First-principles data

compound  space group  case  experiment  method  remark  result
wurtzite-kesterite Ag2ZnSiS4  -  -1.5% (010) biaxial strain  -  r2SCAN  -  static dielectric constant 8.4
SrAgNiZn  R3m, no. 160  -  -  PBEsol  -  lowest optical phonon at the zone centre (negative if imaginary) 52.87 cm⁻¹
ordered In0.75Ga0.25As  Pmm2, no. 25  -  -  r2SCAN+D4  -  formation energy -0.38 eV per atom
SbScSeSTe  Cm, no. 8  -  -  r2SCAN+D3(BJ)  -  formation energy -1.07 eV per atom
ordered Ge0.5Sn0.5S  Amm2, no. 38  -  -  LDA  without LO-TO splitting  highest zone-center phonon frequency 287 cm⁻¹
Sc2Rh3Ge  R-3m  -  -  r2SCAN  -  volume 16.2 Å³ per atom
TiTa2Mo3  P4/mmm, no. 123  -  -  PBEsol+DMFT  -  largest lasting moment of a d shell in the paramagnet 0.149 μB; largest instantaneous moment of a d shell 1.763 μB; mass enhancement of the quasiparticles 1.108
CsPbI3 (caesium lead triiodide)  I4/mcm, no. 140  -  -  r2SCAN  without LO-TO splitting  highest zone-center phonon frequency 115 cm⁻¹
ZrTiO4  I41md  -  ZrTiO4 (alloy, Pbcn): band gap = 3.65 eV (diffuse reflectance at room temperature)  HSE06  -  computed band gap 3.91 eV
hexagonal delafossite YCuO2  -  -  -  DD-PBE0  -  computed smallest direct gap 4.486 eV
Nb4Co4Ga2BiSb  I-4  -  -  MACE-MPA-0 (machine-learned potential)  -  lowest optical phonon at the zone centre (negative if imaginary) 95.89 cm⁻¹
NaAlTe2  I4/mcm, no. 140  -  -  vdW-DF-C09  -  formation energy -0.71 eV per atom
Ga3AlP2As2  R3m, no. 160  +2% (11-20) biaxial strain  -  LDA  -  volume 21.6 Å³ per atom
ordered BeS0.2Te0.8  R3m, no. 160  -  -  PBEsol+U  -  mean electron effective mass 0.38 electron masses
Sc3VO4Br4  Fmm2, no. 42  -  -  HISS  -  computed band gap 4.06 eV
MgZnPb2As4  I-4, no. 82  uniaxial [100] strain of +2.4%  -  vdW-DF3-opt1  -  lowest optical phonon at the zone centre (negative if imaginary) 41.42 cm⁻¹
CsBrI2  R-3m, no. 166  -  -  vdW-DF-cx  -  bulk modulus 12 GPa
RbLiPtF6  P312, no. 149  -  -  r2SCAN+SOC  -  formation energy -2.36 eV per atom
SrZn2Ag3  P6/mmm, no. 191  using the SrMg2Ag3 cell parameters  -  PBEsol  -  resistivity from phonons at 300 K (in the basal plane) 18.74 μΩ cm; resistivity from phonons at 300 K (along c) 8.445 μΩ cm; electron-phonon coupling constant λ 0.435; electrons' mean free path at 300 K 10.12 nm
MoNiGe  P-6m2  -  -  PBEsol  -  elastic constant C13 145.2 GPa; elastic constant C33 355.1 GPa; elastic constant C44 98.03 GPa; Poisson's ratio (Hill average) 0.327; longitudinal speed of sound in a polycrystal 6.009 km/s; transverse speed of sound in a polycrystal 3.048 km/s
RbLaSnBr6  P312  -  -  PBEsol  without LO-TO splitting  highest zone-center phonon frequency 166 cm⁻¹
Zr4Ni4AlGaSb2  I-4, no. 82  -  -  r2SCAN  -  formation energy -0.78 eV per atom
Sn2Bi2STe4  R3m, no. 160  -  -  LDA  -  computed band gap 0.34 eV
Ba2TiPdO6  Fm-3m, no. 225  -  -  rSCAN  doubtful  hole mass (harmonic mean over directions) 2.950 m_e
Al5PBi2Sb2  R3m, no. 160  +1.6% (0001) biaxial strain  -  LDA  -  lowest optical phonon at the zone centre (negative if imaginary) 30.73 cm⁻¹
Au2NiIn  I-4m2, no. 119  using the Au2AgIn cell parameters  -  r2SCAN  -  net magnetic moment 0.00 μB per atom
In4NP2Bi  Pmm2  -  -  HSE06  doubtful: differences from other cells or methods may come from unequal k-meshes, smearings or other settings  lowest optical phonon at the zone centre (negative if imaginary) 27.05 cm⁻¹
ordered InAs0.8Sb0.2  I-4m2, no. 119  -  -  GFN1-xTB (tight binding)  without LO-TO splitting  highest zone-center phonon frequency 233 cm⁻¹
Ti3Cu  Fm-3m  -  -  PBEsol  -  formation energy 0.09 eV per atom
Hf2TeSeS8  P-1, no. 2  -  -  r2SCAN+D3(BJ)  -  mean electron effective mass 0.22 electron masses
SnHfS2Se2  P3m1, no. 156  -  -  rVV10  without LO-TO splitting  highest zone-center phonon frequency 310 cm⁻¹
Pb3S2Se  I4/mmm  -  -  r2SCAN  -  computed band gap 0.65 eV